Calculated properties

## +1.5% strained NC-Si-CH2-Si-F dimer structure
DFT (PBE) results
destabilisation due to strain and steric congestion: 0.45 eV per dimer

## hexagonal ScIr3B2 (P6/mmm)
DFT (r2SCAN) results
volume per atom: 12.9 Å³/atom

## rhombohedral Ba3S2F2 (R-3m)
r2SCAN+rVV10 results
volume per atom: 26.9 Å³/atom

## Zn ZIF with CN at position 2 and H at 4 and 5
PBE-D4 results
DC dielectric constant: 2.62
D_calc: 1.04 g/cm^3
maximum inscribed sphere diameter: 9.75 Å

## CuGaSe2 with 10^16 phosphorus dopant atoms per cubic centimetre, synthesized at 950 °C with the anion share set to 0.5 and the copper share to 1
r2SCAN results
acceptor depth: 0.0408 eV
dopant supersaturation: -0.713 eV

## SiH3OH on a Ge–Ge dimer of Ge(100)
CCSD(T) embedded in MP2 results
binding energy for nondissociative adsorption: 0.571 eV
activation barrier for H transfer: 0.429 eV
BE of the dissociated adsorbate: 2.11 eV
energy gain upon dissociation: 1.54 eV

## Si: silicon with 3 P added and 4 Si removed, in charge state +1, structure 351e65
PBEsol results
relative energy (starting structure = 0): -1.13 eV

## TlBO2 (Cmc21)
r2SCAN+rVV10 results
volume per atom: 14.8 Å³/atom
measured: TlBO2 (P41): volume = 15.91 Å³/atom (diffraction)

## orthorhombic K2CuP (Cmcm)
hybrid DFT (HSE06) results
computed lowest direct bandgap: 1.99 eV

## cubic PtSiS (P213), (110)-oriented surface
DFT (r2SCAN) results
surface energy γ: 1.52 J m⁻²

## Heusler ScNi2Sn (Fm-3m)
DFT (r2SCAN) results
net spin moment: 0.00 μB per atom

## tetragonal NpRu2Si2 (I4/mmm)
DFT (r2SCAN) results
volume per atom: 16.8 Å³/atom
measured: volume = 16.33 Å³/atom (diffraction)